Calculated properties

1. BaZn2 [#15]: PBEsol formation energy from the elements -0.18 eV per atom
2. As2K2Sn [#72]: HSE06 effective mass of electrons 0.18 mₑ
3. Y5Ti3N8 [I4/mmm], C2/m order with 58% unlike pairs: r2SCAN D_calc 5.746 g cm⁻³, nearest-neighbor distance averaged over all atoms 2.282 angstrom, a 6.603 angstrom, c 9.281 angstrom
4. GeSi [#115], biaxially strained by +1.5% in the (100) plane: B3LYP onset of the high-absorption region (α ≥ 10/μm) 3.083 eV, optical reflectance for 589 nm light 32.67 %, optical constant n at 589 nm 3.668, extinction coefficient at 589 nm 0.024, optical constant n at 193 nm 1.808, extinction coefficient at 193 nm 3.339
5. CuFeGa2Ir2Ti2 [#115], biaxially strained by -0.5% in the (001) plane: r2SCAN volume per atom 13.8 Å3/atom
6. HfZr2CrC4 [P1], Cm order: MACE-MPA-0 (machine-learned potential) volume per atom 11.8 Å3/atom
7. C2GaInNb4 [#187]: r2SCAN a 3.160 angstrom, c 14.00 angstrom, D_calc 7.959 g cm⁻³, nearest-neighbor distance averaged over all atoms 2.372 angstrom, shortest bond length from Ga to its first coordination sphere 2.827 angstrom, longest Ga–X distance (X = first-shell neighbor) 3.160 angstrom
8. CdGeLi2Se3Te [#8]: PBEsol formation energy from the elements -0.65 eV per atom
9. CHf4O [#25]: r2SCAN formation energy from the elements -1.30 eV per atom
10. Pt2Cu2Zn [R-3m]: PBEsol lowest zone-center optical phonon frequency (negative if imaginary) 47.31 cm⁻¹
11. CdPb5Se3Te3 [#156], biaxially strained by -3% in the (11-20) plane: GFN1-xTB (tight binding) total energy per atom referenced to zero strain 19.86 meV per atom, direction-averaged in-plane stress σ_ip (positive for tension) -3.994 GPa
12. LaSbZn [#194]: mBEEF (remark: doubtful: it includes the strain energy of another functional's geometry) formation energy from the elements -0.80 eV per atom
13. Cu6TaTi2 [#191]: TM calculated E_gap 0.00 eV
14. LaAgF4 [P4/mmm]: PET-MAD-S 1.6 (machine-learned potential) lowest zone-center optical phonon frequency (negative if imaginary) 78.32 cm⁻¹
15. CaFeO6RaSr [#216]: r2SCAN formation energy from the elements -2.32 eV per atom
16. Al4As5Ga2P [#156]: evGW0@r2SCAN onset of the high-absorption region (α ≥ 10/μm) 3.519 eV, optical reflectance for 589 nm light 26.27 %, optical constant n at 589 nm 3.103, extinction coefficient at 589 nm 0.001, optical constant n at 193 nm 2.198, extinction coefficient at 193 nm 3.101
17. MoO6W [#99], biaxially strained by -2% in the (001) plane: PET-MAD-S 1.6 (machine-learned potential) total energy per atom referenced to zero strain 12.43 meV per atom, direction-averaged in-plane stress σ_ip (positive for tension) -7.039 GPa
18. C6H8O4 [P1], at 3 GPa: rVV10 volume per atom 7.7 Å3/atom [experiment: C6H8O4 (P1) at ambient pressure: volume = 9.21 Å³/atom (293 K, diffraction)]
19. Ag4CdLa5 [#123], biaxially strained by +2% in the (001) plane: LAK calculated E_gap 0.00 eV
20. As3KMn4 [#123]: r2SCAN formation energy from the elements -0.39 eV per atom
21. As4Se3 [R-3m]: MS0 (remark: doubtful: it includes the strain energy of another functional's geometry) formation energy from the elements -0.04 eV per atom
22. C10H12O8 [#2], P = 1 GPa: rVV10 (remark: doubtful) effective mass of electrons 4.48 mₑ
23. Cd3Mg2Se4Te [#44]: PBEsol volume per atom 28.6 Å3/atom
24. C6Hf5Mo [#12]: r2SCAN D_calc 12.22 g cm⁻³, nearest-neighbor distance averaged over all atoms 2.270 angstrom, a 5.606 angstrom, lattice parameter b 9.713 angstrom, c 5.611 angstrom, conventional-cell β 109.4 deg